Calculated properties

PBE+U gives Eu2Zr2Si3Sb5 in P-4m2 a highest spin moment of any atom of 6.750 μB.
revPBE gives CoSrCO2 in P4/mmm a magnetic moment per atom of 0.13 μB/atom.
GGA-PBE predicts that ordered In1.5Al0.5NP in P3m1 has a density of states within about 0.2 eV of the Fermi energy of 0.138 states/eV per atom.
Experiment gives unstrained ZnO (P63mc) a shear modulus of 47 GPa, a Young's modulus of 124 GPa (298 K) and a Poisson's ratio of 0.348 (ceramic, 298 K, 1.8% porosity). CHGNet 0.3.0 (machine-learned potential) predicts that ZnO in R-3m (on the lattice of NiO) has a Hill-averaged shear modulus GH of 83.78 GPa, an isotropic Young's modulus in the Voigt–Reuss–Hill (VRH) scheme of 226.3 GPa, a c11 of 373.5 GPa, a c12 of 192.3 GPa, a c44 of 79.52 GPa and a Poisson's ratio (Voigt–Reuss–Hill average) of 0.351.
GW (G₀W₀@PBEsol) gives ordered AlP0.5As0.5 in P-4m2 (+2% uniaxial strain along [110], other dimensions held) a calculated lowest direct band-gap energy E_dir of 2.006 eV.
GGA-PBEsol gives Sn2ZrSiO8 in P3m1 (on the lattice of TiSn2SiO8) a calculated lowest direct band-gap energy E_dir of 3.173 eV.
GGA-PBE predicts that a two-dimensional crystal of BiSbTe3 has an electron affinity of 4.22 eV.
HSEsol predicts that half-Heusler BiPtY (+1% uniaxial strain along [111]) has a calculated band gap of 0.00 eV.
MACE-MPA-0 (machine-learned potential) predicts that ordered Cd0.5Zn0.5SnO3 in R3 has a c44 of 17.69 GPa, a Poisson's ratio (Voigt–Reuss–Hill average) of 0.374, a longitudinal sound velocity vl (polycrystalline) of 5.125 km/s, a polycrystalline transverse sound velocity of 2.301 km/s and a Debye temperature (elastic) of 331.5 K.
GGA-PBEsol predicts that Ni3CoSi2 in P21/m has a lattice constant a of 4.948 Å, a lattice constant b of 3.651 Å, a lattice parameter c of 7.003 Å, a theoretical density of 7.644 g/cm³, a nearest-neighbor distance averaged over all atoms of 2.290 Å and an angle β between the conventional lattice vectors a and c of 90.23 °.
r²SCAN gives LaY4N5 in R-3m an E_f of -1.86 eV atom⁻¹.
PBE+U predicts that Fe3K2Ge5O14 in P-1 has an E_f of -2.00 eV atom⁻¹.
LDA predicts that PtNi3Ge2Si2 in Pm (remark: doubtful: it includes the strain energy of another functional's geometry) has an E_f of -0.52 eV atom⁻¹.
LDA (VWN) gives NiZnO2 in R-3m (on the lattice of CdNiO2) (remark: doubtful: the gap is so narrow that the bands may be crossed or inverted) a calculated band gap of 0.11 eV.
As measured, unstrained MnLi2O3 (C2/m) has a band gap of 2.17 eV (powder, diffuse reflectance). GGA-PBEsol gives monoclinic MnLi2O3 (-1.5% uniaxial strain along [100]) (remark: not the ground state) a calculated band gap of 1.40 eV.
GGA-PBEsol gives D03 NiFe3 (at 6 GPa) a magnetic moment per atom of 2.08 μB/atom.
SevenNet-0 (machine-learned potential) predicts that YSi in Pm-3m has a cell volume per atom of 22.4 A^3/atom.
SevenNet-l3i5 (machine-learned potential) predicts that Nb4BPO2 in P-3m1 has a bulk modulus B of 239 GPa.
rVV10 gives Al2Ni in P-3m1 (remark: doubtful: differences from other cells or methods may come from unequal k-meshes, smearings or other settings; without LO-TO splitting) a maximum zone-center phonon frequency (no LO-TO splitting) of 356 1/cm.
GGA-PBE predicts that Zr6AlSb in C2/m (-1% biaxial strain in the (001) plane) has a density of states within about 0.2 eV of the Fermi energy of 1.110 states/eV per atom.
PBE+D3(BJ) predicts that ordered MoS0.75SeTe0.25 in Cm has a cell volume per atom of 19.4 A^3/atom.
PET-MAD-S 1.6 (machine-learned potential) gives ordered Cd0.5Zn0.5Se0.5Te0.5 in P3m1 (-3% uniaxial strain along [1-100]) a lowest zone-centre optic mode frequency (negative when imaginary) of 39.40 1/cm.
GGA-PBEsol predicts that Ba3ZrTi2O9 in P4/mmm has a lattice constant a of 4.060 Å, a lattice parameter c of 12.08 Å, a theoretical density of 6.197 g/cm³ and a nearest-neighbor distance averaged over all atoms of 2.158 Å.
GGA-PBEsol gives Sn2In2Ag in I4mm (-2.25% biaxial strain in the (001) plane, other dimensions held) a density of states within about 0.2 eV of the Fermi energy of 0.441 states/eV per atom.